{"compound": "alpha-oxygen (O)", "system": "C2/m starting geometry", "method": "BEEF-vdW", "magnetization M [Bohr magnetons per atom]": 1.00}
{"compound": "intermetallic Mn3Fe3Ga2", "space_group": "Pmmm", "method": "DFT (PBEsol)", "magnetization M [Bohr magnetons per atom]": 1.42}
{"compound": "ErB2C", "space_group": "Pmma", "method": "HSE06 hybrid DFT", "magnetization M [Bohr magnetons per atom]": 0.74}
{"compound": "L12 Fe3Al", "space_group": "Pm-3m", "method": "r2SCAN meta-GGA", "magnetization M [Bohr magnetons per atom]": 1.79, "expt.": "Fe3Al (Fm-3m): saturation moment per atom 1.3 μB"}
{"compound": "lanthanum chromium silicide (LaCr2Si2)", "space_group": "I4/mmm", "method": "DFT (PBEsol)", "remark": "not the ground state; doubtful", "magnetization M [Bohr magnetons per atom]": 0.82}
{"compound": "intermetallic Mn2Fe5In", "space_group": "I4/mmm", "method": "DFT (PBEsol)", "magnetization M [Bohr magnetons per atom]": 1.45}
{"compound": "L10 NiFe", "system": "+1.5% uniaxial deformation along [110]", "method": "LDA (VWN)", "magnetization M [Bohr magnetons per atom]": 1.55, "expt.": "unstrained Fe0.5Ni0.5 (alloy, Fm-3m): saturation moment per atom 1.69 μB (experimental value quoted from Swartzendruber et al.)"}
{"compound": "intermetallic Ru2Ir3Co", "space_group": "Amm2", "system": "uniaxially strained by +2% along [100], zero transverse strain", "method": "DFT-LDA", "magnetization M [Bohr magnetons per atom]": 0.12}
{"compound": "intermetallic MnFe4Pt3Pd4", "space_group": "Pmmm", "system": "+1.5% [100]/[010] shear strain", "method": "DFT (PBEsol)", "remark": "not the ground state", "magnetization M [Bohr magnetons per atom]": 1.51}
{"compound": "intermetallic MnFePtCo", "space_group": "Imm2", "system": "-1.2% uniaxial deformation along [100]", "method": "BEEF-vdW", "magnetization M [Bohr magnetons per atom]": 0.00}
{"compound": "yttrium molybdenum sulfide (Y3MoS6)", "space_group": "R-3", "method": "DFT (PBEsol)", "remark": "not the ground state", "magnetization M [Bohr magnetons per atom]": 0.20}
{"compound": "FeIn2S4", "space_group": "I-4", "system": "-1.5% biaxial strain in the (110) plane, other dimensions held", "method": "HSE06 hybrid DFT", "magnetization M [Bohr magnetons per atom]": 0.57}
{"compound": "Ag2Cr2SnS6", "space_group": "C2/c", "method": "HSE06 hybrid DFT", "magnetization M [Bohr magnetons per atom]": 0.55}
{"compound": "Ac2CrAlO6", "space_group": "P4/mmm", "method": "WC+U", "remark": "not the ground state", "magnetization M [Bohr magnetons per atom]": 0.30}
{"compound": "cobalt silicide (Co7Si)", "space_group": "Fm-3m", "method": "optB86b-vdW", "magnetization M [Bohr magnetons per atom]": 1.18}
{"compound": "intermetallic Mn2Sn", "space_group": "P-62m", "system": "ferromagnetic", "method": "r2SCAN meta-GGA", "magnetization M [Bohr magnetons per atom]": 2.23, "expt.": "Mn2Sn (P63/mmc): saturation moment per atom 0.9 μB"}
{"compound": "Ni12AlAgCu2", "space_group": "P-1", "method": "HSE06 hybrid DFT", "magnetization M [Bohr magnetons per atom]": 0.58}
{"compound": "barium iron oxide (BaFe4O7)", "space_group": "P63/m", "system": "+1.5% uniaxial deformation along [1-100]", "method": "HSE06 hybrid DFT", "remark": "not the ground state", "magnetization M [Bohr magnetons per atom]": 1.67}
{"compound": "Ti2Cr2CN3", "space_group": "Cmm2", "system": "+1% uniaxial strain along [001]", "method": "HSE06 hybrid DFT", "magnetization M [Bohr magnetons per atom]": 0.00}
{"compound": "potassium rhodium fluoride (KRhF6)", "space_group": "R-3", "system": "biaxially strained by -1% in the (10-10) plane", "method": "r2SCAN meta-GGA", "magnetization M [Bohr magnetons per atom]": 0.25}
{"compound": "L12 FePd3", "space_group": "Pm-3m", "system": "at 5 GPa", "method": "r2SCAN-L", "magnetization M [Bohr magnetons per atom]": 1.07, "expt.": "FePd3 (Pm-3m) at ambient pressure: saturation moment per atom 1.09 μB (experimental moment per formula unit)"}
{"compound": "chromium palladium arsenide (CrPd5As)", "space_group": "P4/mmm", "method": "r2SCAN meta-GGA", "remark": "not the ground state", "magnetization M [Bohr magnetons per atom]": 0.50}
{"compound": "C12H24MnN6O2S4", "space_group": "P21/c", "method": "optB88-vdW+U", "magnetization M [Bohr magnetons per atom]": 0.10}
{"compound": "intermetallic EuMnAlIn2", "space_group": "P4/mmm", "method": "r2SCAN meta-GGA", "magnetization M [Bohr magnetons per atom]": 1.80}
{"compound": "KTiF2Cl2", "space_group": "P4/mmm", "method": "mBEEF", "magnetization M [Bohr magnetons per atom]": 0.17}
{"compound": "chromium hafnium tantalum carbide (Cr3Hf2Ta3C8)", "space_group": "P2/m", "system": "+3% uniaxial deformation along [001]", "method": "HSE06 hybrid DFT", "magnetization M [Bohr magnetons per atom]": 0.46}
{"compound": "TiVAl", "space_group": "I4mm", "system": "on the lattice of CoVAl", "method": "r2SCAN meta-GGA", "magnetization M [Bohr magnetons per atom]": 0.22}
{"compound": "C12H8Br2CuN4", "space_group": "P-1", "method": "DFT-LDA", "magnetization M [Bohr magnetons per atom]": 0.04}
{"compound": "hafnium titanium vanadium selenide (HfTiVSe6)", "space_group": "Cm", "system": "uniaxially strained by +3% along [010], zero transverse strain", "method": "rev-vdW-DF2", "magnetization M [Bohr magnetons per atom]": 0.13}
{"compound": "Ag2CrS2F", "space_group": "P-3m1", "system": "moments aligned ↑↑↓↓", "method": "WC+U", "magnetization M [Bohr magnetons per atom]": 0.00}
{"compound": "CaV3O6", "space_group": "R3m", "method": "PBE+U", "magnetization M [Bohr magnetons per atom]": 0.50}
{"compound": "intermetallic Ni7Sn", "space_group": "P-6m2", "system": "biaxially strained by -1.2% in the (0001) plane", "method": "SCAN+rVV10", "magnetization M [Bohr magnetons per atom]": 0.46}